[r2SCAN meta-GGA] alpha-Ga2O3 [R-3c]: shear modulus = 103.6 GPa, Young modulus = 271 GPa; vs experiment: Ga2O3 (R-3c): Young's modulus = 283.4 GPa (film, (0001) face, nanoindentation); Ga2O3 (β, C2/m): shear modulus = 88 GPa (298 K, Voigt average of measured single-crystal stiffnesses)
[HSE06 hybrid DFT] anhydrous sodium sulfate (Na₂SO₄) [Cmcm]: calculated Eg (direct) = 7.33 eV
[HSE06 hybrid DFT] H1 K1 O8 P2 Zn2 [P1̄]: calculated Eg (direct) = 6.08 eV
[r2SCAN+rVV10] Ac1 Bi1 Se1 [P4/nmm]: atomic volume = 31.7 Å³ per atom
[r2SCAN meta-GGA] Hf4 N4 Ti1 [I4/m] (remark: the magnetic order is undecided): magnetization M = 0.04 μ_B/atom
[r2SCAN+rVV10] Ag1 Bi2 Pt1 [P3̄m1], (011̄1) face: workfunction = 4.30 eV
[r2SCAN meta-GGA] two-layer pseudowollastonite (monocalcium silicate): ρ_calc = 2.92 g cm⁻³, E_hull (compound itself excluded from the hull) = 17 meV atom⁻¹, cohesion energy = 6.31 eV/atom; vs experiment: density = 2.9 g/cm³ (pseudowollastonite)
[G0W0@r2SCAN] orthorhombic perovskite yttrium orthoscandate: calculated Eg,dir − Eg (G0W0, no excitonic effects) = 0.04 eV
[r2SCAN meta-GGA] C1 Th2 [R3̄m], no spin: ρ_calc = 10.57 g cm⁻³, cohesion energy = 6.76 eV/atom, density of states at the Fermi energy = 1.138 per eV per atom
[r2SCAN meta-GGA] Ba6Sc2Ga4O15 [P2/c]: magnetization M = 0.00 μ_B/atom
[r2SCAN meta-GGA] fluorite-type PtAl2 [Fm-3m]: ρ_calc = 8.04 g cm⁻³, E_hull (compound itself excluded from the hull) = -30 meV atom⁻¹, cohesion energy = 5.25 eV/atom, density of states at the Fermi energy = 0.38 per eV per atom; vs experiment: density = 7.963 g/cm³ (X-ray)
[r2SCAN meta-GGA] Rh2FeSn [I4/mmm]: bulk modulus B = 200 GPa
[r2SCAN+U] Fe1 O8 Sc1 W2 [P1̄]: largest atomic magnetic moment = 3.36 μ_B, μ_0M_s = 0.00 T, energy by which FM order is favored over the best competing order = -38 meV per magnetic atom
[r2SCAN meta-GGA] Ag2 Ca1 S4 Sn1 [P4̄2m], (001) face: surface energy per unit area = 0.21 J m-2
[r2SCAN meta-GGA] Al4 O11 Y4 [P1], (112̄) face: surface energy per unit area = 1.53 J m-2
[r2SCAN meta-GGA] common salt (NaCl) [P6₃/mmc]: magnetization M = 0.00 μ_B/atom
[HSE06 hybrid DFT] BaW2O6 [C2/m]: calculated Eg (direct) = 2.57 eV
[HSE06 hybrid DFT] Cl5 Cu2 Rb2 [Ima2]: atomic volume = 28.0 Å³ per atom
[r2SCAN meta-GGA] ZnMn3O7 [R-3]: calculated energy band gap = 1.99 eV
[r2SCAN meta-GGA] Co1 Ge2 Zr1 [Pbam]: magnetization M = 0.00 μ_B/atom
[r2SCAN+rVV10] selenium monoiodide (Se₂I₂) [Aea2], (101) face: surface energy per unit area = 0.21 J m-2
[r2SCAN meta-GGA] Co2 Mn1 Si1 [P4/mmm]: shear modulus = 127 GPa, Young modulus = 322 GPa
[r2SCAN meta-GGA] Ag1 I4 K5 [I4/m]: atomic volume = 44.2 Å³ per atom
[r2SCAN meta-GGA] Mg3 S4 Zn1 [Pmn2₁], (210) face: surface energy per unit area = 0.59 J m-2